According to HSE06+D3, C₅₂H₄₆O₄ (No. 2) has a volume of 9 Å³ per atom. Experiment gives it a volume of 9.51 Å³/atom (100 K, diffraction).
At the DFT-r2SCAN level, Pd₂CoGe₄ (No. 12) shows a formation energy of -0.2 eV per atom.